First-principles data

## ZnCd<sub>4</sub>S<sub>5</sub> (#119), -1.6% biaxial strain in the (001) plane
DFT-r2SCAN results
cell parameter a: 4.007 Å
cell length c: 29.80 Å
mass density: 4.687 g/cm³
mean nearest-neighbour distance: 2.481 Å
distance from sulfur to the closest atom in its first coordination shell: 2.363 Å
longest S bond length in the first coordination shell: 2.535 Å

## CaYAg2Ga4 (Amm2), -1.5% uniaxial strain along [100]
DFT-r2SCAN results
cell parameter a: 6.533 Å
cell parameter along the b axis: 4.576 Å
cell length c: 10.40 Å
mass density: 6.660 g/cm³
mean nearest-neighbour distance: 2.720 Å
distance from yttrium to the closest atom in its first coordination shell: 3.033 Å

## BiMg<sub>6</sub>SbN (#216)
DFT-r2SCAN results
cell parameter a: 8.936 Å
mass density: 4.566 g/cm³
mean nearest-neighbour distance: 2.389 Å
distance from antimony to the closest atom in its first coordination shell: 3.160 Å
longest Sb bond length in the first coordination shell: 3.160 Å

## Bi<sub>2</sub>MgO<sub>6</sub> (#162)
DFT-r2SCAN results
cell parameter a: 5.451 Å
cell length c: 4.503 Å
mass density: 7.714 g/cm³
mean nearest-neighbour distance: 2.124 Å

## NbV5 (P-3m1), -1% uniaxial strain along [0001]
DFT-r2SCAN results
cell parameter a: 4.325 Å
cell length c: 5.214 Å
mass density: 6.833 g/cm³
mean nearest-neighbour distance: 2.534 Å
distance from niobium to the closest atom in its first coordination shell: 2.607 Å
longest Nb bond length in the first coordination shell: 2.658 Å

## RuPd3Ge2Si2 (P4mm), +0.75% biaxial strain in the (001) plane
DFT-PBEsol results
cell parameter a: 3.367 Å
cell length c: 10.23 Å
mass density: 8.897 g/cm³
mean nearest-neighbour distance: 2.482 Å
distance from palladium to the closest atom in its first coordination shell: 2.462 Å
longest Pd bond length in the first coordination shell: 2.962 Å

## Au<sub>8</sub>NbTi (#83)
DFT-PBEsol results
cell parameter a: 6.409 Å
cell length c: 4.075 Å
mass density: 17.03 g/cm³
mean nearest-neighbour distance: 2.821 Å

## Rh<sub>2</sub>UGe<sub>2</sub> (#139)
DFT-PBEsol results
cell parameter a: 4.033 Å
cell length c: 10.34 Å
mass density: 11.63 g/cm³
mean nearest-neighbour distance: 2.566 Å
lab value: a = 4.155, c = 9.771 Å (ThCr2Si2 type, polycrystal)

## SiSe2 (P21/c)
HSE06+D3 results
cell parameter a: 6.543 Å
cell parameter along the b axis: 17.13 Å
cell length c: 6.240 Å
mass density: 3.610 g/cm³
mean nearest-neighbour distance: 2.275 Å
lattice angle β of the conventional cell: 101.9 degrees
lab value: SiSe2 (phase not stated): density 3.665 g/cm³

## epsilon1-Cu<sub>3</sub>Ge (#59), -1% uniaxial strain along [100]
DFT-r2SCAN results
cell parameter a: 4.137 Å
cell parameter along the b axis: 5.257 Å
cell length c: 4.541 Å
mass density: 8.852 g/cm³
mean nearest-neighbour distance: 2.556 Å
distance from copper to the closest atom in its first coordination shell: 2.549 Å
lab value: Cu3Ge (Pmmn): a = 4.2 Å (on the paper's own axes)

## LaCoH5 (Immm), at 8 GPa
DFT-r2SCAN results
cell parameter a: 3.714 Å
cell parameter along the b axis: 4.730 Å
cell length c: 6.486 Å
mass density: 5.913 g/cm³
mean nearest-neighbour distance: 1.697 Å
distance from hydrogen to the closest atom in its first coordination shell: 1.531 Å

## ilmenite-type TiNiO<sub>3</sub>, at 8 GPa
DFT-r2SCAN results
cell parameter a: 4.982 Å
cell length c: 13.49 Å
mass density: 5.310 g/cm³
mean nearest-neighbour distance: 1.890 Å
distance from oxygen to the closest atom in its first coordination shell: 1.863 Å
longest O bond length in the first coordination shell: 2.075 Å
lab value: TiNiO3 (R-3) at ambient pressure: density 5.097 g/cm³; TiNiO3 (ilmenite, R-3) at ambient pressure: a = 5.031, c = 13.788 Å (298 K)

## AlFe<sub>2</sub>RuC (#123), spins parallel
DFT-PBEsol results
cell parameter a: 3.734 Å
cell length c: 3.991 Å
mass density: 7.514 g/cm³
mean nearest-neighbour distance: 2.047 Å

## Hf3Cr2In3 (Immm), no spin
DFT-PBEsol results
cell parameter a: 4.443 Å
cell parameter along the b axis: 4.365 Å
cell length c: 15.11 Å
mass density: 11.15 g/cm³
mean nearest-neighbour distance: 2.763 Å

## HfNAt (#59)
r²SCAN+D3(BJ) results
cell parameter a: 3.748 Å
cell parameter along the b axis: 4.090 Å
cell length c: 9.662 Å
mass density: 9.024 g/cm³
mean nearest-neighbour distance: 2.425 Å

## Ru<sub>2</sub>TaZrBa<sub>4</sub>O<sub>12</sub> (#166)
DFT-r2SCAN results
cell parameter a: 5.880 Å
cell length c: 28.68 Å
mass density: 7.052 g/cm³
mean nearest-neighbour distance: 2.175 Å
distance from tantalum to the closest atom in its first coordination shell: 2.011 Å
longest Ta bond length in the first coordination shell: 2.011 Å

## PtVTiS<sub>6</sub> (#8), -3% biaxial strain in the (010) plane
r²SCAN+D3(BJ) results
cell parameter a: 12.46 Å
cell parameter along the b axis: 3.430 Å
cell length c: 7.791 Å
mass density: 5.068 g/cm³
mean nearest-neighbour distance: 2.331 Å
distance from titanium to the closest atom in its first coordination shell: 2.330 Å

## Sn<sub>2</sub>Ge<sub>2</sub>SeTe<sub>3</sub> (#6), -1.6% uniaxial strain along [010]
r²SCAN+rVV10 results
cell parameter a: 4.764 Å
cell parameter along the b axis: 4.127 Å
cell length c: 11.84 Å
mass density: 6.025 g/cm³
mean nearest-neighbour distance: 2.719 Å
distance from germanium to the closest atom in its first coordination shell: 2.517 Å

## Cu<sub>2</sub>GeS<sub>3</sub> (#44), at 5 GPa
DFT-r2SCAN results
cell parameter a: 3.672 Å
cell parameter along the b axis: 10.92 Å
cell length c: 5.189 Å
mass density: 4.725 g/cm³
mean nearest-neighbour distance: 2.210 Å
distance from sulfur to the closest atom in its first coordination shell: 2.183 Å
lab value: Cu2GeS3 (tetragonal ZnS-type) at ambient pressure: density 4.43 g/cm³ (X-ray)

## As2SSe2 (C2/m)
r²SCAN+D3(BJ) results
cell parameter a: 13.68 Å
cell parameter along the b axis: 3.669 Å
cell length c: 9.422 Å
mass density: 4.801 g/cm³
mean nearest-neighbour distance: 2.394 Å
lattice angle β of the conventional cell: 95.97 degrees

## VZr<sub>2</sub>N<sub>3</sub> (#71)
DFT-PBEsol results
cell parameter a: 3.128 Å
cell parameter along the b axis: 4.465 Å
cell length c: 9.337 Å
mass density: 7.014 g/cm³
mean nearest-neighbour distance: 2.175 Å
distance from zirconium to the closest atom in its first coordination shell: 2.191 Å

## ReCs<sub>2</sub>F<sub>6</sub> (#164), +1.5% biaxial strain in the (0001) plane
DFT-r2SCAN results
cell parameter a: 6.391 Å
cell length c: 4.865 Å
mass density: 5.462 g/cm³
mean nearest-neighbour distance: 2.230 Å
distance from fluorine to the closest atom in its first coordination shell: 1.977 Å
longest F bond length in the first coordination shell: 1.977 Å
lab value: unstrained ReCs2F6 (P-3m1): a = 6.268 Å (single crystal, 100 K, single-crystal X-ray diffraction)

## BiCu<sub>3</sub>S<sub>4</sub> (#215)
DFT-r2SCAN results
cell parameter a: 5.449 Å
mass density: 5.417 g/cm³
mean nearest-neighbour distance: 2.330 Å

## Zn<sub>4</sub>CdS<sub>2</sub>Se<sub>3</sub> (#160), +1.2% biaxial strain in the (0001) plane
DFT-HSE06 results
cell parameter a: 4.061 Å
cell length c: 48.91 Å
mass density: 4.813 g/cm³
mean nearest-neighbour distance: 2.422 Å
distance from zinc to the closest atom in its first coordination shell: 2.342 Å
longest Zn bond length in the first coordination shell: 2.481 Å